{"formula": "Pr4Co3O10", "sg": "I4/mmm, No. 139", "xc": "r2SCAN+U", "formation energy [eV per atom]": -2.65}
{"formula": "Cu2PtCl6", "sg": "C2/m, No. 12", "xc": "r2SCAN+rVV10", "volume [Å³ per atom]": 21.7}
{"formula": "KLaO2", "sg": "R-3m, No. 166", "xc": "HSE", "calculated least direct gap [eV]": 5.23}
{"formula": "Ba2PbGeO6", "sg": "Fm-3m, No. 225", "case": "spin-unpolarized", "xc": "GGA-PBE", "volume [Å³ per atom]": 14.3}
{"formula": "Li2Al2SeSCl4", "sg": "P1, No. 1", "xc": "r2SCAN+rVV10", "magnetic moment [μB per atom]": 0.00}
{"formula": "Rb2MgHgF6", "sg": "Fm-3m", "xc": "r²SCAN", "magnetic moment [μB per atom]": 0.00}
{"formula": "orthorhombic SrPbO3", "sg": "Pnma", "xc": "an optimally tuned hybrid with spin-orbit coupling", "calculated band gap [eV]": 1.64, "lab value": "band gap = 1.76 eV (optical)"}
{"formula": "TiCuAl", "sg": "Cmcm, No. 63", "case": "spin-unpolarized", "xc": "r²SCAN", "density [g/cm³]": 5.34, "cohesive energy [eV/atom]": 4.40, "states at Fermi level [per eV per atom]": 1.28}
{"formula": "Li2ZrBr4Cl2", "sg": "C2/c, No. 15", "xc": "HSE", "calculated least direct gap [eV]": 4.02}
{"formula": "Sc2OTe2", "sg": "I4/mmm, No. 139", "xc": "r2SCAN+rVV10", "magnetic moment [μB per atom]": 0.00}
{"formula": "ordered Mg0.75Cd0.25S", "sg": "Cmmm, No. 65", "xc": "evGW0 from PBE", "least direct gap by evGW0 [eV]": 3.13}
{"formula": "Fe3AuN", "sg": "Pm-3m, No. 221", "xc": "r²SCAN", "volume [Å³ per atom]": 11.7}